Computed values

Calculations on C17H17ClN2O2 (Pc, no. 7) with r2SCAN+rVV10 yield a C 2p orbital occupancy per atom of 2.8, a DOS-weighted average of E − E_VBM over occupied C 2p states of -5.17 eV, a H 1s orbital occupancy per atom of 0.7, a DOS-weighted average of E − E_VBM over occupied H 1s states of -5.73 eV, an O 2p orbital occupancy per atom of 4.4 and a DOS-weighted average of E − E_VBM over occupied O 2p states of -4.89 eV.

With r2SCAN+U shifted to the HSE06 gap, we obtain for α-NaMnO2 a principal index of refraction at λ = 589 nm with vibration direction 23° from c of 1.78, an index of refraction at 47° to the a-axis for a wavelength of 589 nm of 2.01 and an index of refraction at 4° to the b-axis for a wavelength of 589 nm of 2.20.

With r2SCAN+rVV10, we obtain for AgIn4GaSe8 (P-42m) an in-plane (ab) electron effective mass of 0.14 mₑ and a m_e*[001] of 0.18 mₑ.

With r2SCAN+rVV10 shifted to the HSE06 gap, we obtain for K3Pr2TbSe6 (C2/m, no. 12) (remark: 4f levels left out) a direct absorption onset at α = 1 μm⁻¹ of 3.26 eV, a calculated blueshift of the absorption onset from the bandgap of 0.62 eV, a direct absorption onset at α = 10 μm⁻¹ of 3.39 eV, a coefficient of direct absorption for 589 nm light of 0.00 per μm and an ideal PCE at 0.5 μm absorber thickness (direct transitions only) of 2.0 %.

With DFT-r2SCAN, we obtain for YTi2Ni9 (P4/mmm, no. 123) a density of electronic states at ε_F of 0.40 per eV per atom.

Calculations on NaTiNbSe4 (Cm) with DFT-r2SCAN yield a ΔE_f of -1.2 eV/atom.

Calculations on Sr2RhCuAl4 (Amm2) with DFT-r2SCAN (remark: metallic, and in good metals electrons carry most of the heat) yield a K/G of 1.47, a longitudinal acoustic velocity of 5.03 km s⁻¹, a shear wave velocity of 3.00 km s⁻¹, a mean sound velocity v_m of 3.32 km s⁻¹, a Debye temperature θ_D of 354 K and a minimum lattice thermal conductivity κ_min of 0.79 W/m-K.

With DFT-HSE06, we obtain for Zn3Ga2Te6 (C2, no. 5) a calculated smallest direct band-gap energy E_g,dir of 1.60 eV, a calculated band gap including spin-orbit coupling of 1.26 eV and a calculated smallest direct gap including spin–orbit coupling (SOC) of 1.32 eV. As measured, Zn3Ga2Te6 (alloy, F-43m) has a band gap of 1.53 eV (300 K, handbook value).